Calculated properties

Task: estimate the DFT (r2SCAN) result for orthorhombic dicalcium germanide.
Answer: formation enthalpy -0.72 eV atom⁻¹

Task: estimate the DFT (r2SCAN) result for MgNbH4 [P4/mmm].
Answer: formation enthalpy -0.24 eV atom⁻¹

Q: What does hybrid DFT (HSE06) give for K₂Pb₃MnO₈ [R3m, no. 160]?
A: The formation enthalpy is -1.14 eV atom⁻¹.

Task: estimate the DFT (r2SCAN) result for HfTi₅N₆ [C2/m, no. 12].
Answer: formation enthalpy -1.92 eV atom⁻¹

Task: estimate the DFT (r2SCAN) result for NiBe₄Al [F-43m, no. 216].
Answer: formation enthalpy -0.31 eV atom⁻¹

Task: estimate the DFT (r2SCAN) result for MgRh₆Ge₃P [P-6m2, no. 187].
Answer: formation enthalpy -0.64 eV atom⁻¹

Q: What does hybrid DFT (HSE06) give for MgAs2O6 [P-31m]?
A: The formation enthalpy is -1.66 eV atom⁻¹.

Task: estimate the DFT (r2SCAN) result for CaTiAs₂ [R-3m, no. 166].
Answer: formation enthalpy -1.18 eV atom⁻¹

Q: What does DFT (r2SCAN) give for Sm₂O₂Se [P-3m1, no. 164]?
A: The formation enthalpy is -3.37 eV atom⁻¹.

Task: estimate the DFT (r2SCAN) result for SrAgP [P6₃/mmc, no. 194].
Answer: formation enthalpy -0.89 eV atom⁻¹

Task: estimate the r2SCAN+rVV10 result for NaInSi2O6 [C2/c].
Answer: formation enthalpy -2.69 eV atom⁻¹

Task: estimate the DFT (r2SCAN) result for Co₄Al [I4/m, no. 87].
Answer: formation enthalpy -0.12 eV atom⁻¹

Q: What does r2SCAN+U give for manganese(II) aluminate spinel [Fd-3m, no. 227]?
A: The formation enthalpy is -3.02 eV atom⁻¹.
When it is measured, the formation enthalpy is -2104.6 kJ/mol (298 K).

Q: What does r2SCAN+rVV10 give for In₃AlP₄ [I-42m, no. 121]?
A: The formation enthalpy is -0.45 eV atom⁻¹.

Task: estimate the r2SCAN+rVV10 result for 2H-MoTe2 [P63/mmc].
Answer: formation enthalpy -0.31 eV atom⁻¹
In experiments on MoTe2 (P21/m), the formation enthalpy is -84 kJ/mol (powder, 298.15 K, quoted from O'Hare and Hope).

Q: What does DFT (r2SCAN) give for Li2BeCl4 [Pnma]?
A: The formation enthalpy is -1.90 eV atom⁻¹.
Experiment gives Li2BeCl4 (phase not stated) a formation enthalpy of -1320 kJ/mol (298 K).

Task: estimate the DFT (r2SCAN) result for Sr2LaIrO6 [R-3].
Answer: formation enthalpy -2.50 eV atom⁻¹

Task: estimate the hybrid DFT (HSE06) result for LiCaCrF₆ [P-31c, no. 163].
Answer: formation enthalpy -3.44 eV atom⁻¹

Q: What does r2SCAN+rVV10 give for K4P2O6·4H2O [Cc]?
A: The formation enthalpy is -1.73 eV atom⁻¹.

Q: What does DFT (r2SCAN) give for magnesium orthovanadate [Cmce, no. 64]?
A: The formation enthalpy is -2.86 eV atom⁻¹.

Task: estimate the DFT (r2SCAN) result for Ti₃Zn₂Al₂ [I4/mmm, no. 139].
Answer: formation enthalpy -0.35 eV atom⁻¹

Task: estimate the DFT (r2SCAN) result for Zr₂Rh₅Ga [P4/mmm, no. 123].
Answer: formation enthalpy -0.87 eV atom⁻¹

Q: What does DFT (r2SCAN) give for Cu₂ZnSe₂S [Cmc2₁, no. 36]?
A: The formation enthalpy is -0.39 eV atom⁻¹.

Task: estimate the r2SCAN+rVV10 result for Rb₂CuTaSe₄ [Fddd, no. 70].
Answer: formation enthalpy -1.12 eV atom⁻¹